According to HISS, Ti3Pd5 in P4/mmm ((001) biaxial strain, ε = -1.5%) has a density of states within about 0.2 eV of the Fermi level of 0.391 states/eV per atom, an energy relative to the unstrained cell of 5.632 meV/atom and a mean in-plane stress, positive in tension of -4.013 GPa.
At the r²SCAN level, Sr6AlFeO2 in Fm-3m (remark: doubtful: the run may have ended in a false, metastable or unconverged electronic or spin state; without LO-TO splitting) shows a top optical phonon of 236 cm-1.
At the HSEsol level, Ag2CdGeSeSTe2 in Cm shows a calculated band gap of 0.42 eV.
At the DFT-LDA level, Co2Sn3Pb in Fmm2 (remark: doubtful: the cell and its end members may not have kept one structure) shows an energy of mixing from CoSn2 and CoPb2 in the I4/mcm structure of 11.14 meV/atom.
At the WC level, Zn2SbTe in P-6m2 shows a density of states within about 0.2 eV of the Fermi level of 0.352 states/eV per atom.
At the HSE level, Ba2TiMnSe6 in P-3m1 (+2.25% (0001) biaxial strain, out-of-plane dimension fixed) (remark: not the ground state) shows a density of states within about 0.2 eV of the Fermi level of 0.086 states/eV per atom, a spin polarisation near the Fermi level of 89.26 %, a largest spin moment on one atom of 3.716 μB, an energy relative to the unstrained cell of 6.932 meV/atom and a mean in-plane stress, positive in tension of 1.825 GPa.
According to GGA-PBEsol, Pt3Pd5 in R-3m (lattice parameters set to Pt3Ag5 values) (remark: doubtful) has a density of states within about 0.2 eV of the Fermi level of 2.199 states/eV per atom.
At the PBEsol+DMFT level, CrCoNi2 in P4/mmm (lattice parameters set to CrCoPt2 values) shows a largest lasting moment of a d shell in the paramagnet of 4.266 μB and a largest instantaneous moment of a d shell of 4.367 μB.
At the PET-OMAD-S (machine-learned potential) level, CuSiSbS in R3m shows a volume of 21.3 Å³/atom.
At the r²SCAN level, LiIn2SbTe2 in I-4m2 ((110) biaxial strain, ε = +1.5%) (remark: without LO-TO splitting) shows a top optical phonon of 301 cm-1.
At the optB86b-vdW level, A15 Ti3Pd shows a volume of 15.8 Å³/atom.
According to r²SCAN, wurtzite-derived Mg2PN3 (uniaxially strained by -1% along [001]) has a volume of 10.7 Å³/atom. Measurements on unstrained Mg2PN3 (Cmc21) find a volume of 10.87 Å³/atom (diffraction).